* MgHfZrPd in P4mm: LDA density of states within about 0.4 eV of the Fermi energy 0.616 states/eV per atom
* GaN in P-6m2: rev-vdW-DF2 calculated band-gap energy 1.26 eV; vs experiment: GaN (hexagonal, P63mc): band gap = 3.4 eV
* FrMnBr₃ in P6₃/mmc, neutral Fr vacancy (VFr), 30-atom supercell: r2SCAN (remark: not the ground state) average outward relaxation of the first-neighbor shell around the defect 0.040 Å, maximum displacement of a host atom from its unrelaxed position 0.061 Å
* tetragonal LaVO4 in I41/amd: mBEEF calculated largest energy gap near the Fermi level 3.455 eV, calculated HOMO-LUMO energy gap ΔEHL 3.455 eV; vs experiment: LaVO4 (monoclinic monazite, P21/c): band gap = 3.5 eV (powder)
* (10-10) Zr₂VFe₃ surface in P6₃/mmc, 8.7 Å thin film: r2SCAN (remark: doubtful) density of states within about 0.2 eV of the Fermi energy 1.032 states/eV per atom, spin polarization around the Fermi energy -20.68 %, highest spin moment of any atom 2.757 μ_B
* NbW3Mo2 in Imma, (110) surface, 6.1 Å film: PBEsol E_surf 3.76 J/m^2
* KLiCu2Cl4 in I222, (100) surface, 12.7 Å film: TM ionization potential (IP) 5.36 eV
* Nb₅Ru in P4/mmm, neutral Nb vacancy (VNb) (site 1 of 3), 24-atom supercell: r2SCAN density of states within about 0.4 eV of the Fermi energy 0.801 states/eV per atom
* Y₂Sc₃ in I4/mmm: PBEsol atomic volume 26.4 Å³/atom
* RbO2F2 in C2/m, (100) surface, 13.3 Å film: HSEsol density of states within about 0.2 eV of the Fermi energy 0.167 states/eV per atom
* ScCo in Pm-3m: PBEsol calculated HOMO-LUMO energy gap ΔEHL 0.000 eV
* (110) CaPtAs surface in Pmc2₁, 7.8 Å thin film: LDA (remark: doubtful: it includes the strain energy of another functional's geometry) E_surf 1.21 J/m^2
* Pb₂Si₂GeC₃ in Amm2: LDA (remark: doubtful: it includes the strain energy of another functional's geometry) enthalpy of mixing ΔH_mix from the Amm2 end members PbSiGe₂ and PbSiC₂ 58.30 meV/atom
* NbV5Fe2 in I4/mmm: PBEsol atomic volume 12.6 Å³/atom
* (11-20) NaLi₄NBr₂ surface in R-3m, 3.8 Å thin film: LDA EA 2.40 eV
* BaMgZr₂O₆ in I-42m: LDA (remark: doubtful: it includes the strain energy of another functional's geometry) enthalpy of mixing ΔH_mix from the I4/mcm end members BaZrO₃ and MgZrO₃ -16.36 meV/atom
* (101) NaPoSe₂ surface in I4₁/amd, 16.0 Å thin film: PBEsol (remark: doubtful) density of states within about 0.2 eV of the Fermi energy 0.290 states/eV per atom
* BaSr₂CaO₄ in P4/mmm: LDA (VWN) directionally averaged hole effective mass (harmonic mean) 0.830 m_0
* ScZn₂Ga₂ in I4/mmm, substitutional Tl on the Ga site (TlGa), 1/10 substitution: HSE06 energy of substitution 1.21 eV
* La₂BiSbTe₂ in P-4m2, substitutional Mn on the Bi site (MnBi), 1/4 substitution: r2SCAN-L (remark: doubtful: the moment doesn't fit the electron count, so bands are partly filled on this k-mesh) total spin magnetic moment of the cell 5.328 μ_B, highest spin moment of any atom 4.259 μ_B
* WP₄ in C2/c: mBEEF density of states within about 0.4 eV of the Fermi energy 0.115 states/eV per atom
* pašavaite (Pd₃Pb₂Te₂): HSE06 density of states within about 0.4 eV of the Fermi energy 0.245 states/eV per atom
* Co₄Ni₃Cu₃ in P3m1: LDA density of states within about 0.4 eV of the Fermi energy 0.982 states/eV per atom, spin polarization around the Fermi energy -60.47 %, highest spin moment of any atom 1.679 μ_B
* NbWMo₂ in F-43m: PBEsol density of states within about 0.2 eV of the Fermi energy 0.431 states/eV per atom, average electron speed at the Fermi level 7.406 10⁵ m/s, G_VRH 116.0 GPa, isotropic Young's modulus in the Voigt–Reuss–Hill (VRH) scheme 303.8 GPa, C11 466.4 GPa, C12 165.0 GPa